Computed values

| compound | symmetry | system | observed | method | remark | result |
|---|---|---|---|---|---|---|
| C54 TiGe2 | Fddd | - | a = 8.618, b = 5.037, c = 8.796 Å (powder XRD, on the paper's own axes), density = 6.69 g/cm³ (TiSi2 type, X-ray) | r²SCAN | - | unit cell dimension a 5.045 Å; unit-cell edge length b 8.626 Å; lattice constant c 8.732 Å; mass per unit volume 6.752 g cm⁻³; nearest-neighbor distance averaged over all atoms 2.616 Å; shortest interatomic distance d$_{min}$ 2.616 Å |
| Li2CuAs | P-3m1 | Zn substituting for Li, 1 in 36 | - | r²SCAN | - | unit cell dimension a 4.158 Å; lattice constant c 7.891 Å; doped-site bond distance d$_{avg}$, averaged over the 11 nearest neighbours 2.701 Å; per-atom volume change ΔV/V$_{0}$ -0.233 % |
| Sr2CuSi | R3m | - | - | r²SCAN | - | unit cell dimension a 4.214 Å; lattice constant c 24.66 Å |
| MgSn$_{4}$Te$_{5}$ | C2/m | bismuth incorporated on the tin sublattice (site 2 of 2), 1 out of 12 | - | GGA-PBEsol | - | unit cell dimension a 7.628 Å; unit-cell edge length b 4.416 Å; lattice constant c 18.16 Å; doped-site bond distance d$_{avg}$, averaged over the 6 nearest neighbours 3.153 Å; per-atom volume change ΔV/V$_{0}$ 0.489 % |
| PbSiGe2 | Amm2 | - | - | r²SCAN | - | unit cell dimension a 4.143 Å; unit-cell edge length b 8.413 Å; lattice constant c 11.98 Å; mass per unit volume 6.051 g cm⁻³; nearest-neighbor distance averaged over all atoms 2.491 Å; average distance between Ge and its 4 nearest neighbours 2.541 Å |
| Ba2Cd2As3 | C2/m | Cu substituting for Cd (site 2 of 2), 1 in 12 | - | r²SCAN | - | unit cell dimension a 17.39 Å; unit-cell edge length b 4.524 Å; lattice constant c 12.93 Å; per-atom volume change ΔV/V$_{0}$ -0.542 % |
| Nb$_{3}$Fe$_{7}$CoAl | P3m1 | - | - | r²SCAN | not the ground state | unit cell dimension a 4.851 Å; lattice constant c 7.862 Å |
| C38-type manganese aluminum germanide | - | ruthenium incorporated on the manganese sublattice, 1 out of 8 | - | r²SCAN | - | unit cell dimension a 3.902 Å; lattice constant c 5.933 Å; doped-site bond distance d$_{avg}$, averaged over the 12 nearest neighbours 2.668 Å; per-atom volume change ΔV/V$_{0}$ 1.404 % |
| Be$_{3}$Zn$_{3}$SeTe$_{5}$ | P3m1 | - | - | r²SCAN | - | unit cell dimension a 4.100 Å; lattice constant c 20.32 Å |
| Ga$_{6}$AlP$_{7}$ | I-4m2 | - | - | r²SCAN | - | unit cell dimension a 3.858 Å; lattice constant c 38.13 Å |
| SrCuBi | P6$_{3}$/mmc | - | a = 4.62, c = 8.84 Å (single crystal, single-crystal X-ray photographs) | r²SCAN | - | unit cell dimension a 4.631 Å; lattice constant c 8.947 Å; mass per unit volume 7.197 g cm⁻³; nearest-neighbor distance averaged over all atoms 2.945 Å; shortest interatomic distance d$_{min}$ 2.674 Å |
| silver aluminate | I-42d | - | - | r²SCAN | - | unit cell dimension a 4.981 Å; lattice constant c 8.158 Å |